Computed values

Compound; Symmetry; System; Method; Remark; Result; measured
AuTlBr4; C2/m, #12; biaxially strained by -0.75% in the (010) plane; DFT (LDA); -; "energy difference ΔE with respect to the unstrained lattice 0.395 meV/atom; average of the two in-plane principal stresses (tension taken as positive) -0.293 GPa"; -
Mg2CdZnO4; R3m, #160; -; DFT-PBEsol; -; B0 159 GPa; -
SrZn2SnGe; I4mm; on the lattice of SrZn2GaGe; DFT-r2SCAN; -; c-axis resistivity–mean free path product 31.84 10⁻¹⁶ Ω m²; -
GaAl2PAs2; P3m1; at 2 GPa; DFT-HSE06; -; calculated lowest direct band-gap energy E_dir 2.479 eV; -
ScTaB4; Immm, #71; -; DFT-r2SCAN; -; atomic volume 9.4 A^3/atom; -
TaNbCuAl3; R3m; +2% uniaxial strain along [1-100], other dimensions held; DFT (LDA); -; calculated band gap 0.00 eV; -
Li2NbSbO6; R-3; -; r²SCANh; -; atomic volume 10.4 A^3/atom; -
ordered Sr0.5Ca0.5Cl2; P4/mmm, #123; m/n superlattice, m = 1, n = 1; DFT-PBEsol; -; "average ε∞ 3.118; mean long-wavelength refractive index 1.766; optical anisotropy Δn (ne − no) 0.002"; -
MgZnHfO4; Cm; -; r²SCAN+D3(BJ)-ATM; -; calculated band gap 3.74 eV; -
SnGe2SiO8; Immm; -; DFT-PBEsol; -; static k value 27.0; -
Cu3AgCl4; I-42m; -; GFN1-xTB (tight binding); -; calculated band gap 1.68 eV; -
HfNiPb; F-43m, #216; -; DFT-r2SCAN; -; average electron effective mass 0.52 m_e; -
CuSiO3 (copper(II) metasilicate); Pmma, #51; -; DFT (LDA); "not the ground state; doubtful: it includes the strain energy of another functional's geometry"; formation energy -2.11 eV atom⁻¹; -
SnI2 (stannous iodide); P3m1, #156; sheared by +2.25% between the [0001] and [1-100] axes; rVV10; without LO-TO splitting; highest phonon wavenumber at q = 0 (without LO–TO splitting) 143 cm-1; -
ordered In0.75Ga0.25Bi; P-4m2, #115; -; DFT-PBEsol; -; formation energy 0.06 eV atom⁻¹; -
MgHg2S3; Cc, #9; -; DFT-PBEsol; -; B0 59 GPa; -
CoCuAl2; P4/mmm, #123; -; DFT (LDA); -; "near-Fermi-level density of states (DOS, window half-width ≈ 0.2 eV) 0.507 states/eV per atom; Fermi velocity averaged over the Fermi surface 4.844 10⁵ m/s"; -
PtCu3; Pm-3m; +3% uniaxial strain along [110], other dimensions held; BLYP; -; "near-Fermi-level density of states (DOS, window half-width ≈ 0.2 eV) 0.407 states/eV per atom; Fermi velocity averaged over the Fermi surface 6.392 10⁵ m/s; energy difference ΔE with respect to the unstrained lattice 7.117 meV/atom; longitudinal stress in uniaxial tension (+) or compression (−) 5.463 GPa"; -
LiScPtSn; F-43m, #216; -; DFT-PBEsol; -; "lowest optical phonon frequency at Γ (imaginary shown as negative) 140.5 cm-1; average ε∞ 17.69; mean long-wavelength refractive index 4.206; optical anisotropy Δn (ne − no) 0.000"; -
RuRh; P4/mmm, #123; -; DFT-r2SCAN; -; "density 12.40 g/cc; mean distance to the closest neighbouring atom 2.669 Å; Rh–neighbour distance averaged over the 12 closest atoms 2.683 Å; Ru–neighbour distance averaged over the 12 closest atoms 2.683 Å"; -
PtAl4; R-3m, #166; cell parameters taken from NiAl4; PET-OMat-S (machine-learned potential); -; lowest optical phonon frequency at Γ (imaginary shown as negative) 83.19 cm-1; -
MgVO3; Cmcm, #63; -2% axial strain in the [001] direction; PET-OMat-S+D3(BJ) (machine-learned potential); -; atomic volume 14.1 A^3/atom; unstrained MgVO3 (Cmmm): volume = 13.88 Å³/atom (diffraction)
Ti2Pt2GeSi; R3m, #160; -; DFT-r2SCAN; -; atomic volume 17.2 A^3/atom; -
Cr2Ir5Au; I4/mmm, #139; -; WC; -; magnetization M 0.42 μB per atom; -